Calculated properties

Task: estimate the HSE06 result for TeO2 (Fdd2) (+1% biaxial strain in the (001) plane).
Answer: calculated minimum direct band gap 5.106 eV
In the lab, unstrained TeO2 (alpha-TeO2 (paratellurite), P41212) shows a smallest direct gap of 3.79 eV (powder, diffuse reflectance spectroscopy).

Task: estimate the rMS-RPBEl result for tetragonal YMn2GeSi (No. 107).
Answer: DOS within ~0.2 eV of EF 0.541 states/eV per atom, degree of spin polarisation around EF -38.80 % and largest atomic spin magnetic moment 2.311 μ_B

Task: estimate the HSE06 result for tetragonal ZrAuAg2 (No. 139).
Answer: formation energy from the elements -0.13 eV per atom

Q: What does HSE06+BSE give for rhombohedral ZnSnF6 (No. 148)?
A: The lowest direct exciton binding energy is 1.396 eV and the BSE refractive index at 589 nm is 1.509.

Task: estimate the PET-MAD-S 1.6+D3(BJ) (machine-learned potential) result for monoclinic PtCl3I (No. 12) (-1.2% equibiaxial strain in (001)) (remark: without LO-TO splitting).
Answer: maximum zone-center phonon frequency (no LO-TO splitting) 329 cm⁻¹

Task: estimate the PBEsol result for rhombohedral Cs3Ga3SbAs2H3 (No. 146) (remark: doubtful).
Answer: direction-averaged optical dielectric constant 9.080 and static refractive index n(0) averaged over directions 3.013

Task: estimate the MS-B86bl result for rhombohedral SiSb2Te4 (No. 166).
Answer: calculated minimum direct band gap 0.246 eV

Task: estimate the r2SCAN result for β-cristobalite-type GeO2 (No. 122).
Answer: average volume per atom 16.1 Å³ per atom
As measured, GeO2 (P42/mnm) has a volume of 9.23 Å³/atom (diffraction).

Q: What does HISS give for CsMg4PAs2 (P4/mmm) (at 1.5 GPa)?
A: The calculated energy band gap is 2.10 eV.

Q: What does PBEsol give for antiperovskite Y3TlC (No. 221)?
A: The bulk modulus B is 84 GPa.

Q: What does HSEsol give for In4BP3Sb2 (Cm)?
A: The calculated energy band gap is 0.60 eV.

Q: What does HSE06 give for monoclinic BaAuO2 (No. 12)?
A: The calculated minimum direct band gap is 2.953 eV.

Q: What does r2SCAN give for orthorhombic HfZrPt2Ga4 (No. 38)?
A: The frequency of the lowest Γ-point optical mode (negative values denote imaginary frequencies) is 77.05 cm⁻¹.

Q: What does HSE06 give for Y2C electride (No. 166) (-0.8% equibiaxial strain in (0001))?
A: The DOS within ~0.2 eV of EF is 0.584 states/eV per atom, the Fermi velocity averaged over the Fermi surface is 2.410 10⁵ m/s, the total energy per atom referenced to zero strain is 1.946 meV atom⁻¹ and the average in-plane stress (tensile positive) is -1.625 GPa.

Q: What does optB88-vdW give for B11 TiAg (No. 129)?
A: The DOS within ~0.2 eV of EF is 0.519 states/eV per atom and the Fermi velocity averaged over the Fermi surface is 3.735 10⁵ m/s.

Q: What does WC give for Sc2Pd2LiAu (Amm2)?
A: The DOS within ~0.2 eV of EF is 0.656 states/eV per atom.